Calculated properties

1. SiO2 [P6222], +0.8% uniaxial strain along [0001]: BKS (force field) volume 13.8 Å³/atom [experimental value: unstrained SiO2 (P6222): volume 13.23 Å³/atom (diffraction)]